Calculated properties

CuHfIn (space group P-62m) (+0.5% biaxial strain in the (0001) plane) was studied in BLYP, where its cell volume per atom equals 19 Å³ per atom.

Within DFT-PBEsol, cubic perovskite BaNpO3 is found to have a net magnetic moment μ of 0.6 μ_B/atom.

Within DFT-r2SCAN, CoCu2La2NiSi4 (space group P4mm) (+1.5% biaxial strain in the (110) plane) is found to have a total energy per atom referenced to zero strain of 4.317 meV per atom and an average in-plane stress (σ_xx + σ_yy)/2 (tensile > 0) of 2.802 GPa.

C2H12F6N6Ti (space group C2/m) (+2.4% biaxial strain in the (001) plane) was studied in r2SCAN+rVV10, where its calculated minimum direct band gap equals 3.368 eV.

Within HSE06+D3, Al4CCl6O (space group R3m) is found to have a calculated E_g of 3.4 eV.

Within GW (G0W0 from r2SCAN), K4CuAgSbBi (space group Cm) (+1% uniaxial strain along [001]) is found to have a calculated minimum direct band gap of 1.956 eV.

Ag3BiSe4 (space group Pc) was studied in DFT (LDA), where its calculated E_g equals 0.0 eV.

Within mBEEF, Sc3AlO (space group Pm-3m) is found to have a cell volume per atom of 17 Å³ per atom.

Cu2O4Ti (space group Fd-3m) was studied in WC, where its net magnetic moment μ equals 0.3 μ_B/atom.

beta-O5V2 (+1% uniaxial strain along [010]) was studied in r2SCAN+D3(BJ), where its cell volume per atom equals 11 Å³ per atom. When unstrained O5V2 (Pmmn) is measured, the volume is 12.91 Å³/atom (diffraction).

As2BiK4SbSn4 (space group I4mm) was studied in PET-MAD-S 1.6 (machine-learned potential), where its cell volume per atom equals 36 Å³ per atom.

Within DFT-HSE06, AuCaLaSSe2 (space group Cmcm) is found to have a calculated E_g of 1.9 eV.

Within DFT-r2SCAN, Ga2O8PTa (space group Cmmm) (at 6 GPa) is found to have an a-axis length of 6.187 angstrom, a lattice parameter b of 6.313 angstrom, a cell length c of 5.812 angstrom, a density ρ of 7.013 g cm⁻³, a mean NN distance of 1.804 angstrom and an average P-site bond length (6 nearest neighbors) of 1.719 angstrom.

Within MACE-MPA-0 (machine-learned potential), CN4NbTi4 (space group R3m) is found to have a lowest zone-center optical phonon frequency (negative if imaginary) of 110.7 1/cm.

Within MACE-MPA-0 (machine-learned potential), Pb5S2SeTe2 (space group I4mm) (+1% biaxial strain in the (110) plane) is found to have a total energy per atom referenced to zero strain of 1.393 meV per atom and an average in-plane stress (σ_xx + σ_yy)/2 (tensile > 0) of 0.683 GPa.

ZrNiZnSi2 (space group I-4m2) was studied in DFT-r2SCAN, where its bulk modulus B equals 155 GPa.

Within PET-OMAD-S (machine-learned potential), Ag3PdSc4 (space group P4/mmm) is found to have a bulk modulus B of 91 GPa.

Within DFT-PBEsol, LuInSe2 (space group R-3m) is found to have a hole conductivity effective mass (directional harmonic mean) of 0.177 m_e, a shear modulus (VRH average) of 26.56 GPa, a VRH-averaged elastic modulus E of 66.41 GPa, an elastic stiffness c11 of 78.38 GPa and an elastic stiffness c12 of 20.09 GPa.

Ru2Cu3 (space group R-3m) was studied in HSEsol, where its density of electronic states g(E) within roughly 0.2 eV on either side of the Fermi level equals 0.563 states/eV per atom.

Ta3Pb3C4Ge2 (space group Pmm2) was studied in PET-OMAD-S (machine-learned potential), where its cell volume per atom equals 19 Å³ per atom.

Within DFT-HSE06, AlInSe4Sr (space group P4/nbm) is found to have a calculated E_g of 2.5 eV.

Within EAM (force field), Ag2AuCu5 (space group Amm2) (at 5 GPa) is found to have a cell volume per atom of 14 Å³ per atom.

Cl5Sb (space group P2_1/c) (at 4 GPa) was studied in DFT (LDA), where its lowest zone-center optical phonon frequency (negative if imaginary) equals 38.49 1/cm.

Within r2SCAN+D3(BJ), Sn6H12N3OP (space group R3m) (remark: doubtful) is found to have a hole conductivity effective mass (directional harmonic mean) of 6.343 m_e.